Computed values

| crystal | symmetry | system | functional | remark | result | expt. |
|---|---|---|---|---|---|---|
| orthorhombic AgYSSe | Cmm2, no. 35 | uniaxially strained by +2.25% along [010] | PET-OMat-S (machine-learned potential) | - | volume 23.6 Å³/atom | - |
| hexagonal InTi₅ | P6̄2m, no. 189 | (0001) biaxial strain, ε = -0.5% | SevenNet-l3i5 (machine-learned potential) | - | energy relative to the unstrained cell 0.305 meV/atom; mean in-plane stress, positive in tension -0.521 GPa | - |
| orthorhombic Cd₄ZnSSe₄ | Imm2, no. 44 | - | Stillinger-Weber (force field) | without LO-TO splitting | highest zone-center phonon frequency 411 cm-1 | - |
| tetragonal CoNbTiSi₂ | I4̄m2, no. 119 | 5 GPa | SevenNet-0 (machine-learned potential) | without LO-TO splitting | highest zone-center phonon frequency 602 cm-1 | - |
| orthorhombic WZrB₄ | Immm, no. 71 | - | PBEsol | - | density 9.516 g/cm³; mean distance to the nearest neighbour 1.997 Å; lattice constant a 3.110 Å; lattice constant b 5.350 Å; lattice constant c 6.676 Å; mean distance from the Zr site to its 12 nearest neighbours 2.448 Å | - |
| ScCd3AlO6 | R3m | - | PBEsol | - | mean electron effective mass 0.24 m_e | - |
| MoWGe2Si2 | Cmmm | - | PBEsol | - | formation energy -0.30 eV/atom | - |
| orthorhombic Sr₄SSe₃ | Pmmm, no. 47 | - | WC | - | hole mass (harmonic mean over directions) 0.412 m_e | - |
| 3R-indium monoselenide | - | shear strain of +3% between the [11̄00] and [0001] directions | r²SCAN+D3(BJ) | - | lowest optical phonon at the zone centre (negative if imaginary) 39.48 cm⁻¹ | - |
| hexagonal In₂MnZr₆ | P6̄2m, no. 189 | - | PBEsol | - | volume 20.8 Å³/atom | - |
| chalcopyrite copper gallium sulfide | - | uniaxially strained by -1% along [110] | HSE06 | - | computed band gap 2.17 eV | unstrained CuGaS2 (chalcopyrite, I-42d): band gap 2.4 eV (300 K) |
| hexagonal hydrogen (H) | P6₃/mmc, no. 194 | 4 GPa | sX-LDA | - | lowest optical phonon at the zone centre (negative if imaginary) -286.2 cm⁻¹ | - |
| Mg2ZrPt3 | P4/mmm | - | PBEsol | - | longitudinal speed of sound in a polycrystal 4.029 km/s | - |
| tetragonal K₃CsTe₂ | P4̄m2, no. 115 | - | PET-MAD-S 1.6 (machine-learned potential) | - | bulk modulus 13 GPa | - |
| tetragonal Cu₅Rh | P4/mmm, no. 123 | - | LDA | - | density of states within about 0.2 eV of the Fermi level 0.633 states/eV per atom | - |
| orthorhombic Ga₃ZrHf₂ | Cmmm, no. 65 | (001) biaxial strain, ε = +2.25% | LDA | - | computed band gap 0.00 eV | - |
| monoclinic Ni₂FeTe₄ | C2/m, no. 12 | (001) biaxial strain, ε = +3% | HSE06 | - | computed band gap 0.00 eV | - |
| rhombohedral AlIn₄P₅ | R3m, no. 160 | - | BLYP+D3(BJ) | - | hole mass (harmonic mean over directions) 0.182 m_e | - |
| triclinic SnGa₂Si₃O₁₁ | P1, no. 1 | - | r²SCAN+D3(BJ) | - | lowest optical phonon at the zone centre (negative if imaginary) 61.90 cm⁻¹ | - |
| WO2 | Fm-3m | - | PET-OMat-S (machine-learned potential) | - | lowest optical phonon at the zone centre (negative if imaginary) 411.4 cm⁻¹ | - |
| rock salt gallium nitride | Fm3̄m, no. 225 | - | PBEsol | - | volume 9.4 Å³/atom | GaN (P63mc): volume 11.52 Å³/atom (diffraction) |
| FeTaO4 | F222 | - | PBEsol | doubtful | hole mass (harmonic mean over directions) 1.367 m_e | - |
| rhombohedral GaAuS₂ | R3̄m, no. 166 | - | PBEsol | - | static dielectric constant 14.2 | - |
| GeSi4C | Cm | - | HSE12s | - | computed band gap 0.00 eV | - |
| tetragonal RuIrW₂ | P4/mmm, no. 123 | - | PBEsol | - | bulk modulus 347 GPa | - |
| rhombohedral In₂Sc₃Y₂N₇ | R3m, no. 160 | - | r2SCAN | - | hole mass (harmonic mean over directions) 0.466 m_e | - |
| L12 GaFe₃ | - | (001) biaxial strain, ε = -1% | HSE06 | - | volume 13.1 Å³/atom | unstrained GaFe3 (Pm-3m): volume 12.67 Å³/atom (diffraction) |
| trigonal TlAgGeF₆ | P312, no. 149 | (0001) biaxial strain, ε = -4.5% | HSE06+BSE | - | binding energy of the lowest direct exciton 2.090 eV; refractive index at 589 nm with excitons 1.657 | - |
| platinum (Pt) | - | - | HSE06 | - | density of states within about 0.4 eV of the Fermi level 1.234 states/eV per atom | - |
| orthorhombic CClN | Pmmn, no. 59 | - | r²SCAN+D3(BJ) | without LO-TO splitting | highest zone-center phonon frequency 2265 cm-1 | highest zone-centre phonon 2210 cm⁻¹ (polycrystal, 78 K, Raman) |
| monoclinic ScHOSe | P2₁/m, no. 11 | - | r2SCAN | - | lowest optical phonon at the zone centre (negative if imaginary) 103.0 cm⁻¹; mean electronic relative permittivity 6.325; long-wavelength refractive index (mean over directions) 2.515 | - |
| tetragonal Zn₂Ru₄NbGe | P4/mmm, no. 123 | - | HSEsol | - | volume 13.5 Å³/atom | - |